Computed values

When BaMgCu (space group P4/nmm) is calculated with optB86b-vdW, the V/N is 28.6 Å³ per atom. When Zn<sub>2</sub>GeO<sub>4</sub> (space group I-42m) is calculated with HSE06 hybrid DFT, the V/N is 13.3 Å³ per atom. Experiment gives Zn2GeO4 (R-3) a volume of 13.41 Å³/atom (diffraction). When Mn<sub>5</sub>Sn (space group Cmmm) is calculated with PET-OMat-S (machine-learned potential), the V/N is 12.7 Å³ per atom. When Zr<sub>6</sub>CuSi<sub>2</sub> (space group P-62m) is calculated with HSE06 hybrid DFT, the V/N is 19.6 Å³ per atom.